DFT results

At the DFT (LDA) level, bcc wolfram shows an electronic DOS in a window of about ±0.2 eV centered on the Fermi energy of 0.475 states/eV per atom and an average Fermi velocity of 7.898 10⁵ m/s.

At the rVV10 level, ordered In0.5Ga0.5Se (R3m) (external pressure of 2 GPa) (remark: without LO-TO splitting) shows a highest Γ-point phonon frequency of 259 cm-1.

At the Stillinger-Weber (force field) level, ordered Hg0.5Zn0.5Se (R3m) ((0001) in-plane biaxial strain of +2%, no out-of-plane cell relaxation) (remark: without LO-TO splitting) shows a highest Γ-point phonon frequency of 304 cm-1.

At the DFT-PBE level, glaserite-type K1.5Na0.5CrO4 (+3% strain along the [0001] axis, no transverse cell relaxation) shows a calculated lowest direct bandgap of 2.959 eV.

At the MACE-MPA-0 (machine-learned potential) level, hafnium dioxide (Pca21) (external pressure of 2.5 GPa) shows an average volume per atom of 11.1 Å3/atom. Measurements on HfO2 (P21/c) at ambient pressure find a volume of 11.53 Å³/atom (diffraction).

According to DFT-PBEsol, the lead hafnium tin oxide Pb2HfSnO6 (P4/mmm) has a lattice constant a of 4.109 angstrom, a lattice parameter c of 8.141 angstrom, a mass density of 9.757 g/cm3 and a nearest-neighbor distance averaged over all atoms of 2.207 angstrom.

According to LDA (VWN), intermetallic LaPd2Ga3 (P6/mmm) has an electronic DOS in a window of about ±0.2 eV centered on the Fermi energy of 0.414 states/eV per atom.

According to MACE-MPA-0 (machine-learned potential), the calcium iron selenide CaFe2Se4 (I41/amd) (remark: doubtful: it relaxed to a cell whose proportions differ from the given one's by over 8%) has a bulk modulus B_0 of 54 GPa.

At the DFT-PBE level, La2ScAl3O9 (Cmmm) (at 4 GPa) shows an average volume per atom of 10.5 Å3/atom.

According to DFT-PBE, the tantalum niobium carbide TaNb5C6 (P-6) ((0001) in-plane biaxial strain of +2%, no out-of-plane cell relaxation) has a calculated bandgap of 0.00 eV.

According to WC, copper(I) gallium oxide (P4mm) has an electronic DOS in a window of about ±0.2 eV centered on the Fermi energy of 0.350 states/eV per atom.

At the GW (G₀W₀@PBEsol) level, ZrSiO4 (F-43m) (-1% biaxial strain in the (110) plane) shows a calculated bandgap of 7.16 eV. As measured, unstrained ZrSiO4 (body-centred tetragonal, I41/amd) has a band gap of 6.5 eV (approximate).

At the DFT-r2SCAN level, calcium dicarbide-III shows a mass density of 2.185 g/cm3, a nearest-neighbor distance averaged over all atoms of 1.691 angstrom, a lattice constant a of 7.183 angstrom, a lattice parameter b of 3.831 angstrom, a lattice parameter c of 7.407 angstrom and a cell angle beta (conventional cell) of 107.1 °. As measured, it has a density of 2.17 g/cm³ (III, X-ray density) and a = 7.226, b = 3.853, c = 7.376 Å (X-ray powder diffraction refinement, on the paper's own axes).

At the MACE-MPA-0 (machine-learned potential) level, intermetallic Sc2Pd3Al3 (P-4m2) (biaxial ε_∥ = +2.25%, (001) plane) shows an average volume per atom of 16.9 Å3/atom.

At the SCAN level, a 2D sheet of ordered SnS0.5Se0.5 (uniaxial strain of +1.2% parallel to the shortest primitive vector) shows a calculated bandgap of 1.26 eV.

According to DFT-PBE, sodium lanthanum titanate (P4/mmm) (remark: doubtful) has an electron effective mass m* of 0.65 m_e.